Calculated properties

Ca3Mg2Al7 (space group C2/m), Ga substituting for Al (6-fold site), 1 in 21 by PET-OMAD-S (machine-learned potential) → energy of substitution -0.2 eV
CaO2, (001) film, about 14 Å thick, with Mg for the outermost Ca by HISS → ionization energy 6.8 eV
Ti2Nb6GaB7 (space group Cm), dopants far apart by HSE06 (remark: doubtful: it includes the strain energy of another functional's geometry) → pair association energy (negative favors association) 0.006 eV
MoO2 (molybdenum dioxide), (111)-oriented film, t ≈ 8 Å, outermost O atoms replaced with Se by HSEsol (remark: doubtful: the run may have ended in a false, metastable or unconverged electronic or spin state) → magnetic moment 0.2 Bohr magnetons per atom
Rh2CoAl (space group Fm-3m) by r²SCAN → cell parameter a 5.924 Å, density ρ 9.322 g/cm³, average distance from each atom to its closest neighbor 2.565 Å, closest atom–atom distance 2.565 Å
EuPtGe (space group P213) by r²SCAN → theoretical E_gap 0.0 eV; vs measured: band gap = 0 eV (metallic, no gap)
Zr6MoAg (space group C2/m), (100) surface plane, 4.7 Å thick layer by LDA → theoretical E_gap 0.0 eV
TlInAl2Po4 (space group I422) by vdW-DF-cx → B0 27 GPa